DFT results

1. Ga<sub>4</sub>Pb<sub>4</sub>GeS<sub>12</sub> in P-42<sub>1</sub>c: revPBE formation energy per atom -0.57 eV per atom
2. Ba(IO<sub>3</sub>)<sub>2</sub>·H<sub>2</sub>O in C2/c: HSEsol formation energy per atom -1.08 eV per atom [observed: formation enthalpy = -1337 kJ/mol for Ba(IO3)2(H2O), or -1.155 eV/atom (monoclinic, 298 K)]
3. bixbyite-type Tm<sub>2</sub>S<sub>3</sub>: HSEsol formation energy per atom -2.35 eV per atom
4. hexagonal NbSi<sub>2</sub>: OFR2 formation energy per atom -0.52 eV per atom [observed: formation enthalpy = -161 kJ/mol (give or take 0.017, at 298 K)]